Calculated properties

Q: What does r²SCAN give for a random mixed crystal of AgCuCdGeS₄ (Pmn2₁)?
A: The mean atomic volume is 21 Å³ per atom.

Q: What does r²SCAN give for a random mixed crystal of LuBiSn₂O₇ (Fd3̄m) (remark: The cell didn't keep the structure that is given, since the atoms of one kind of site moved 0.22 Å together, so its values are those of a distorted form)?
A: The mean atomic volume is 13 Å³ per atom.

Task: estimate the r2SCAN+rVV10 result for monoclinic As₂Se₂S (C2/m).
Answer: mean atomic volume 24 Å³ per atom

Q: What does r²SCAN give for a random mixed crystal of MoWB (Mo content 73.3%) (Cmcm)?
A: The mean atomic volume is 10 Å³ per atom.

Task: estimate the r²SCAN result for PrRh2P2 (P4/nmm).
Answer: mean atomic volume 17 Å³ per atom

Q: What does r2SCAN+U give for a random mixed crystal of Ca₀.₅Sr₀.₅Ni₄O₈ (R3̄m)?
A: The mean atomic volume is 12 Å³ per atom.

Task: estimate the r²SCAN result for a random mixed crystal of Ti₀.₇₅Lu₀.₂₅B₂ (P6/mmm).
Answer: mean atomic volume 9 Å³ per atom

Task: estimate the r²SCAN result for hexagonal AlTa₄C₃ (P6₃/mmc).
Answer: mean atomic volume 13 Å³ per atom
As measured, it has a volume of 12.64 Å³/atom (293 K, diffraction).

Task: estimate the r2SCAN+U result for Ruddlesden–Popper Cr₃Sr₄O₁₀.
Answer: mean atomic volume 12 Å³ per atom

Task: estimate the r²SCAN result for monoclinic CuCo₃P₄O₁₆ (Pm).
Answer: mean atomic volume 11 Å³ per atom

Task: estimate the r²SCAN result for a random mixed crystal of Co₀.₇₄₆Pt₀.₂₅₄ (Fm3̄m).
Answer: mean atomic volume 12 Å³ per atom

Task: estimate the r2SCAN+rVV10 result for a random mixed crystal of Hf₀.₇₆₂W₀.₂₃₈Se₂ (P3̄m1).
Answer: mean atomic volume 24 Å³ per atom